Calculations on Zr$_6$FeGa$_2$ (space group No. 189) with r2SCAN+DMFT at 600 K with a fixed double counting, paramagnetic yield a theoretical paramagnetic-phase band gap from dynamical mean-field theory of 0.0 eV and a m*/m$_{DFT}$ from DMFT of 1.03.
Calculations on the (010) Cu$_2$InAlSe$_3$S surface (space group No. 1) with DFT-r2SCAN yield a surface energy σ of 0.45 J m-2.
With DFT-r2SCAN, we obtain for the (001) IrGe surface (space group No. 62) an E$_{vac}$ − E$_F$ of 4.67 eV.
With DFT-r2SCAN, we obtain for ZrCo$_2$Si$_2$ (space group No. 139) an incompressibility of 200 GPa.
Calculations on the (012) surface of K2S3O6 (space group Pnma) with DFT-r2SCAN yield a surface energy σ of 0.21 J m-2.
Calculations on K2Sn2S5 (space group C2/c) with DFT-HSE06 yield a theoretical E$_g$ of 2.40 eV. In experiments on it, the band gap is 2.36 eV (monoclinic).
With r2SCAN+rVV10, we obtain for the (001) ZnGaAlO$_4$ surface (space group No. 74) a VBM depth below vacuum of 6.62 eV.
With AFQMC on cohesion (against r2SCAN), we obtain for ZrSi$_2$O$_6$ (space group No. 15) a change in cohesive energy on going from DFT to auxiliary-field QMC of 0.03 eV atom⁻¹.
Calculations on MnP-type platinum silicide with DFT-r2SCAN yield a shear modulus of 76.4 GPa and a Young's modulus of 202 GPa.
With r2SCANh, we obtain for BeCdGe$_2$As$_4$ (space group No. 82) a theoretical E$_g$ of 1.11 eV.
With r2SCAN+rVV10, we obtain for SbTeBr (space group No. 156) a mean atomic volume of 33.3 Å3/atom.
Calculations on tetragonal barium tungstate with a learned potential, quasi-harmonic to first order, on a structure that the potential relaxed and DFT didn't yield a MLIP-predicted CLTE at T = 300 K, averaged over the three axes of 10.3 ppm/K, an average Grüneisen parameter at 300 K from a machine-learning potential of 1.04, a (∂P/∂T)_V at 300 K from a machine-learned interatomic potential of 2.02 MPa/K, an axial thermal expansivity along a at T = 300 K using a machine-learned force field of 4.8 ppm/K, a linear thermal expansivity parallel to b at T = 300 K (machine-learned force field) of 4.8 ppm/K and an axial thermal expansivity (1/c)(dc/dT) at 300 K from an ML potential of 21.3 ppm/K. When it is measured, the linear thermal expansion coefficient is 4.8 10⁻⁶/K (single crystal, in the basal plane, 298.15 to 573.15 K), the linear thermal expansion coefficient is 5.1 10⁻⁶/K (single crystal, in the basal plane, 298.15 to 573.15 K) and the linear thermal expansion coefficient is 23 10⁻⁶/K (single crystal, along c, 298.15 to 573.15 K).
Calculations on Na3MoO4 (space group Pmn21) with derived from the RPA on the spins' coupling (on r2SCAN+U's orbitals) (remark: too small to rank the orders) yield a RPA energy of the ferromagnetic state relative to the most stable antiparallel order of 0.6 meV per magnetic atom.
Calculations on LaHf$_3$N$_4$ (space group No. 194) with DFT-r2SCAN yield a shear modulus of 145.9 GPa and a Young's modulus of 357 GPa.
Calculations on Pt$_9$In$_2$Bi (space group No. 123) with DFT-r2SCAN yield an incompressibility of 207 GPa.
Calculations on Cr$_3$B$_2$ (space group No. 127) (nonmagnetic calculation) with DFT-r2SCAN yield a D$_{calc}$ of 6.71 g cm⁻³, a cohesive energy of the solid of 4.87 eV atom⁻¹ and a DOS at E$_F$ of 0.719 per eV per atom. Measurements on Cr3B2 (phase not stated) find a density of 6.13 g/cm³ (pycnometry).
With DFT-r2SCAN, we obtain for Ti$_4$ZnGa$_5$ (space group No. 83) a shear modulus of 79 GPa and a Young's modulus of 194 GPa.
With DFT-r2SCAN, we obtain for half-Heusler TaCoSn (space group No. 216) an enthalpy of formation of -0.25 eV atom⁻¹.
Calculations on CaZrSi2O7 (space group C2) with DFT-HSE06 yield a theoretical direct gap E$_g$^dir of 6.62 eV.
With DFT-r2SCAN, we obtain for Mn4Al3 (space group C2/m) an enthalpy of formation of -0.17 eV atom⁻¹.
With derived from diffusion Monte Carlo on cohesion (with LDA's fixed nodes) and from the RPA on formation and cohesion (on r2SCAN's orbitals), we obtain for beta-lithium phosphate (space group No. 31) a cohesive-energy deficit in the random-phase approximation (RPA) of 0.27 eV atom⁻¹.
Calculations on Mg$_2$Cd$_2$Te$_3$Se (space group No. 8) (light: lamp, lifetime: 1, gap: G0W0, bands: semilocal) with G0W0@r2SCAN, with r2SCAN's spin-orbit correction yield a theoretical cell absorber E$_g$ of 2.32 eV.
With r2SCAN+rVV10, we obtain for Na$_2$PdP$_2$O$_7$ (space group No. 15) an incompressibility of 51 GPa.
With DFT-r2SCAN, we obtain for TaPt$_2$ (space group No. 63) a magnetic moment of 0.00 μ_B/atom.